{"formula": "Ba3BPO3", "sg": "P63/mmc", "xc": "MS-PBEl", "volume [Å³/atom]": 22.9, "measured": "volume = 22.13 Å³/atom (diffraction)"}